Crystal	Symmetry	System	experiment	Functional	Volume per atom [Å^3/atom]
PtHfS₄	P2/m, #10	-3.6% equibiaxial strain in (100)	-	optB88-vdW	20.0
AlInN₂	P3m1, #156	-	-	PET-OMat-S (machine-learned potential)	13.2
Mg₂SiO₄	Pbam, #55	pressure: 7.5 GPa	Mg2SiO4 (Pnma) at ambient pressure: volume = 10.37 Å³/atom (diffraction)	GGA-PBE	8.7
HgF	I4/mmm, #139	-	volume = 18.25 Å³/atom (diffraction)	r²SCAN+D3(BJ)	18.0
AlGaN₂	P3m1, #156	uniaxial strain ε = -1.5% along [11̄00]	-	LAK	11.0
Nb₃Hf₂N₅	R3̄m, #166	pressure: 20 GPa	-	GGA-PBE	10.5
AlGaPAs	Pmm2, #25	-	-	rSCAN	21.7
WTiCN	R3m, #160	pressure: 12 GPa	-	MS2	9.7
NaBaTiBiO6	F-43m	at 3 GPa	-	CHGNet 0.3.0 (machine-learned potential)	13.5
Al4P3As	Pmm2	-	-	GFN1-xTB (tight binding)	21.4
Pd₃Pt₄CoSi₈	Pm, #6	uniaxial strain ε = +1.2% along [100]	-	r²SCAN	14.6
PbLi₈O₆	R3̄, #148	-	volume = 9.24 Å³/atom (diffraction)	WC	9.5
ReMo₃S₈	P6̄m2, #187	-1% equibiaxial strain in (0001)	-	PBE+D3(BJ)	16.9
hexagonal HfB₂	-	-	volume = 9.90 Å³/atom (diffraction)	GGA-PBEsol	9.8
tetragonal Ru₂Sr₃O₇	-	-	volume = 12.96 Å³/atom (diffraction)	GGA-PBE	13.4
TlInS3	R3m	+2% biaxial strain in the (0001) plane	-	MACE-MPA-0+D3(BJ) (machine-learned potential)	22.7
Al₄PAs₂Sb	Pmm2, #25	-	-	GFN1-xTB (tight binding)	22.3
Al₂GaIn₃N₆	Cm, #8	-	-	GGA-PBE	13.4
Au₂CoRh	C2/m, #12	-	-	GGA-PBE	15.7
HgCdTe₂	Pmc2₁, #26	uniaxial strain ε = +3.6% along [100]	-	PET-OMAD-S (machine-learned potential)	34.7
HfSi2O6	C222	-	-	MACE-MPA-0 (machine-learned potential)	17.1
Cd3SeTe2	Imm2	+0.75% biaxial strain in the (010) plane	-	GGA-PBEsol	32.1
Li₂F	P3̄m1, #164	-	-	r²SCAN	11.8
BaCaSi4	C2221	+1.5% biaxial strain in the (010) plane	-	GGA-PBEsol	23.5